DFT results

* CdHgSe2 (P4/mmm), started as Amm2: PBEsol cell volume per atom 22.6 A^3/atom
* Tb₃MnNi₃ (P2₁/m): PBE cell volume per atom 19.1 A^3/atom
* SnGe₂O₆ (C2), under biaxial strain of -2% in the (010) plane: MACE-MPA-0 (machine-learned potential) cell volume per atom 15.2 A^3/atom
* 4H-ZnS (P6₃mc), under biaxial strain of -0.75% in the (0001) plane: Stillinger-Weber (force field) cell volume per atom 19.6 A^3/atom; vs experiment: unstrained ZnS (4-layer polytype, P63mc): volume 19.81 Å³/atom (diffraction)
* ordered NiSi₀.₂₅Ge₀.₇₅ (Pm), pressure: 6 GPa: PBEsol cell volume per atom 12.4 A^3/atom
* WMo₅C₆ (Amm2), under uniaxial strain of -1% in the [001] direction: TPSS cell volume per atom 10.4 A^3/atom
* zinc-blende BP (F-43m): r2SCAN cell volume per atom 11.7 A^3/atom; vs experiment: volume 11.77 Å³/atom (diffraction)
* ordered Si₂.₇₅Ge₀.₂₅N₄ (P1): PBEsol cell volume per atom 10.7 A^3/atom